First-principles data

[r²SCAN+rVV10] Tl₂PdAs₄Se₈ [P1̄]: theoretical electronic band gap = 0.68 eV
[r²SCAN, from the optical spectrum] Ti9O2N4 [P-3c1]: intraband plasma energy ħω_p = 2.81 eV
[r²SCAN] NaGeSi2As3 [P63]: optical dielectric constant = 16.84, minimum optical phonon frequency at q = 0 = 56 cm^-1, frequency of the highest optical mode at the Γ point (LO–TO splitting included) = 425 cm^-1, mean polar phonon frequency = 99 cm^-1
[Boltzmann equation in PET-MAD, on a structure that the potential relaxed and DFT didn't] MgCo₂O₄ (magnesium cobaltite) [Fd3̄m], temperature: 300: mean lattice thermal conductivity κL at 300 K (BTE, machine learning potential) = 73.32 W/m·K, lattice thermal conductivity along the most conductive direction at 300 K from the Boltzmann transport equation with a machine-learned potential = 73.32 W/m·K, Boltzmann-transport lattice thermal conductivity κl along the poorest-conducting direction at 300 K from a machine-learned force field = 73.32 W/m·K, ratio of largest to smallest principal lattice thermal conductivity at 300 K from the phonon Boltzmann equation with a machine-learnt potential = 1.00, directionally averaged lattice thermal conductivity κL of the isotopically pure crystal at 300 K from the phonon BTE with an ML potential = 74.20 W/m·K, avg. phonon linewidth/frequency (300 K, BTE, ML potential) = 0.39 %
[r²SCAN+U] Fe₃O₅ [C2/c]: E_form = -1.51 eV/atom
[PBEsol] ScO [P63/mmc]: E_form = -3.07 eV/atom
[r²SCAN+rVV10] TlSn2AsTe2 [P-3m1]: average volume per atom = 29.4 A^3/atom
[r²SCAN] Fe₈NiPd₃ [P4/mmm]: D_calc = 8.94 g/cm3, energy relative to competing phases = 65 meV atom⁻¹, cohesion energy = 4.55 eV/atom, total DOS at the Fermi energy = 0.97 per eV per atom
[PBEsol] LiTlS [P4/nmm]: D_calc = 6.40 g/cm3, energy relative to competing phases = 36 meV atom⁻¹
[r²SCAN] CuAl5O8 [F-43m]: E_form = -2.92 eV/atom
[derived from HSE06 and from r²SCAN's bands fitted to HSE06's (with spin-orbit coupling)] alpha-PbO2-type germanium(IV) oxide, temperature: 300, bands: hse06, carriers: electrons, doping: 19: theoretical band gap in the presence of spin-orbit coupling = 3.98 eV; vs measured: GeO2 (rutile, P42/mnm): band gap 4.6 eV (single crystal, spectroscopic ellipsometry)
[anisotropic Eliashberg theory in r²SCAN] Cd₄InO₅ [I4/m], spin-orbit: if heavy: r2SCAN superconducting critical temperature from the anisotropic Eliashberg equations with any spin–orbit coupling (SOC) correction applied = 0.0 K